## monoclinic MgCdZn2Te2S2 (Cm)
SevenNet-0+D3(BJ) (machine-learned potential) results
polycrystalline shear modulus in the Voigt-Reuss-Hill approximation: 13.10 GPa
E_VRH: 36.28 GPa
highest zone-center phonon frequency of the computed cell: 341.2 cm⁻¹
mixing enthalpy with respect to Cm MgCdZn2S4 and Cm MgCdZn2Te4: 42.58 meV/atom
isotropic Poisson ratio (VRH): 0.385
vL (polycrystal): 3.851 km s⁻¹

## monoclinic K3In2I5 (C2/m)
PET-MAD-S 1.6 (machine-learned potential) results
polycrystalline shear modulus in the Voigt-Reuss-Hill approximation: 5.83 GPa
E_VRH: 15.13 GPa
isotropic Poisson ratio (VRH): 0.297
vL (polycrystal): 2.325 km s⁻¹
polycrystalline transverse sound velocity: 1.250 km s⁻¹
elastic Debye temperature θD: 118.0 K

## cubic ScMnCo4 (F-43m)
MACE-MPA-0 (machine-learned potential) results
polycrystalline shear modulus in the Voigt-Reuss-Hill approximation: 53.81 GPa
E_VRH: 140.9 GPa
C11: 185.5 GPa
C12: 91.69 GPa
C44: 58.97 GPa
highest zone-center phonon frequency of the computed cell: 288.0 cm⁻¹

## B1 barium monoxide
PET-OMAD-S (machine-learned potential) results
polycrystalline shear modulus in the Voigt-Reuss-Hill approximation: 38.11 GPa
E_VRH: 97.32 GPa
total energy with respect to the P63/mmc structure: -3.28 meV/atom
isotropic Poisson ratio (VRH): 0.277
vL (polycrystal): 4.503 km s⁻¹
polycrystalline transverse sound velocity: 2.502 km s⁻¹
experimental value: shear modulus 36 GPa (cubic, single crystal, 298 K, Hill average from single-crystal moduli), Poisson's ratio 0.297 (isotropic average of measured elastic constants), longitudinal speed of sound 4.489 km/s (rock salt, 280 K, adiabatic, Hill average of single-crystal constants, ultrasonic pulse), transverse speed of sound 2.436 km/s (rock salt, single crystal, 298 K, Hill average from single-crystal constants, ultrasonic pulse)

## SiSe2 (I-42d)
r2SCAN results
polycrystalline shear modulus in the Voigt-Reuss-Hill approximation: 17.37 GPa
E_VRH: 42.22 GPa
C11: 48.35 GPa
C12: -1.21 GPa
C13: 23.79 GPa

## SrLaAu2P2 (P-3m1)
PET-MAD-S 1.6 (machine-learned potential) results
polycrystalline shear modulus in the Voigt-Reuss-Hill approximation: 32.42 GPa
E_VRH: 83.90 GPa
C11: 122.4 GPa
C12: 50.91 GPa
C13: 48.49 GPa
C33: 82.20 GPa

## orthorhombic Ca2SnSe2S2 (Pbam)
LDA results
polycrystalline shear modulus in the Voigt-Reuss-Hill approximation: 32.15 GPa
E_VRH: 81.40 GPa
highest zone-center phonon frequency of the computed cell: 291.8 cm⁻¹
isotropic Poisson ratio (VRH): 0.266
vL (polycrystal): 4.846 km s⁻¹
polycrystalline transverse sound velocity: 2.736 km s⁻¹

## Ag2In2Zr2TeSe5 (Pm)
PET-MAD-S 1.6 (machine-learned potential) results
polycrystalline shear modulus in the Voigt-Reuss-Hill approximation: 12.44 GPa
E_VRH: 32.88 GPa
highest zone-center phonon frequency of the computed cell: 229.6 cm⁻¹
mixing enthalpy with respect to P21/m AgInZrTe3 and P21/m AgInZrSe3: 18.45 meV/atom
isotropic Poisson ratio (VRH): 0.321
vL (polycrystal): 2.799 km s⁻¹

## monoclinic Ag2Ga2S3Te (C2)
MACE-MPA-0 (machine-learned potential) results
polycrystalline shear modulus in the Voigt-Reuss-Hill approximation: 16.11 GPa
E_VRH: 43.37 GPa
highest zone-center phonon frequency of the computed cell: 314.7 cm⁻¹
isotropic Poisson ratio (VRH): 0.346
vL (polycrystal): 3.723 km s⁻¹
polycrystalline transverse sound velocity: 1.808 km s⁻¹

## rhombohedral CdZn6S7 (R3m)
PET-OMat-S (machine-learned potential) results
polycrystalline shear modulus in the Voigt-Reuss-Hill approximation: 30.51 GPa
E_VRH: 79.35 GPa
C11: 113.3 GPa
C12: 44.27 GPa
C13: 38.47 GPa
C33: 127.8 GPa

## Hf4CF3 (Pm-3m)
SevenNet-l3i5 (machine-learned potential) results
polycrystalline shear modulus in the Voigt-Reuss-Hill approximation: 29.93 GPa
E_VRH: 84.85 GPa
C11: 245.6 GPa
C12: 133.9 GPa
C44: 19.20 GPa
isotropic Poisson ratio (VRH): 0.417

## rhombohedral Mo2CrMn3 (R-3m)
MACE-MPA-0 (machine-learned potential) results
polycrystalline shear modulus in the Voigt-Reuss-Hill approximation: 87.67 GPa
E_VRH: 230.4 GPa
C11: 318.2 GPa
C12: 151.6 GPa
C13: 145.1 GPa
C33: 342.2 GPa

## rhombohedral Sr3Cu2AgAs3 (R32)
PET-OMat-S (machine-learned potential) results
polycrystalline shear modulus in the Voigt-Reuss-Hill approximation: 31.72 GPa
E_VRH: 79.31 GPa
highest zone-center phonon frequency of the computed cell: 211.7 cm⁻¹
mixing enthalpy with respect to P-6m2 SrCuAs and P-6m2 SrAgAs: 0.604 meV/atom
isotropic Poisson ratio (VRH): 0.250
vL (polycrystal): 4.132 km s⁻¹

## monoclinic CdZn3Se2Te2 (Pm)
PET-MAD-S 1.6 (machine-learned potential) results
polycrystalline shear modulus in the Voigt-Reuss-Hill approximation: 22.48 GPa
E_VRH: 58.53 GPa
isotropic Poisson ratio (VRH): 0.302
vL (polycrystal): 3.784 km s⁻¹
polycrystalline transverse sound velocity: 2.016 km s⁻¹
elastic Debye temperature θD: 223.3 K

## cubic TaRhNi4 (F-43m)
SevenNet-0 (machine-learned potential) results
polycrystalline shear modulus in the Voigt-Reuss-Hill approximation: 63.89 GPa
E_VRH: 175.2 GPa
C11: 291.5 GPa
C12: 193.3 GPa
C44: 76.24 GPa
isotropic Poisson ratio (VRH): 0.371

## trigonal LaZrCo2Ga2 (P-3m1)
MACE-MPA-0 (machine-learned potential) results
polycrystalline shear modulus in the Voigt-Reuss-Hill approximation: 41.51 GPa
E_VRH: 105.5 GPa
C11: 167.2 GPa
C12: 67.12 GPa
C13: 36.20 GPa
C33: 105.3 GPa